DFT results

## LiScS2 [R-3m]
DFT-r2SCAN results
incompressibility: 59 GPa

## ilmenite magnesium titanium trioxide
DFT-r2SCAN results
incompressibility: 179 GPa
experiment: bulk modulus 161 GPa (single crystal, high-pressure single-crystal X-ray diffraction)

## RuSb2Te [Immm]
DFT-r2SCAN results
incompressibility: 95 GPa

## Y2OsIr3B4 [C2]
DFT-PBE results
incompressibility: 195 GPa

## RuPdAl2 [Fm-3m]
DFT-r2SCAN results
incompressibility: 200 GPa

## K2CuBN2 [I4/mmm]
DFT-r2SCAN results
incompressibility: 57 GPa

## HoPt2Ge [P63/mmc]
DFT-PBE results
incompressibility: 138 GPa

## ScCrSi [P4/nmm]
DFT-r2SCAN results
incompressibility: 98 GPa